We ran DFT (LDA) on In5AlN6 [P31m, trigonal] and found that its volume per atom is 14.2 Å³/atom. When Hg4S2SeTe [P3m1, trigonal] (P3m1 configuration, 30% heteroatomic pairs) is calculated with Stillinger-Weber (force field), the volume per atom is 27.7 Å³/atom. When In3P2As [P3m1, trigonal] ((0001) plane strained biaxially by -2%) is calculated with GFN1-xTB (tight binding), the volume per atom is 26.4 Å³/atom. When ordered Ga0.5Al0.5N [P3m1, trigonal] (P3m1 configuration, 33% heteroatomic pairs) is calculated with PET-OMAD-S+D3(BJ) (machine-learned potential), the volume per atom is 10.7 Å³/atom. We ran DFT-PBE on ε-triiron nitride and found that its volume per atom is 10.2 Å³/atom. Experiment gives it a volume of 10.58 Å³/atom (diffraction). When TiSnS4 [Imma, orthorhombic] (+1% uniaxial deformation along [100]) is calculated with PET-OMAD-S (machine-learned potential), the volume per atom is 21.2 Å³/atom. When B3 aluminium phosphide (at 1.5 GPa) is calculated with PET-MAD-S 1.6 (machine-learned potential), the volume per atom is 20.2 Å³/atom. When Mo3Ru3Ge2Si [P-6] is calculated with DFT (LDA), the volume per atom is 14.2 Å³/atom.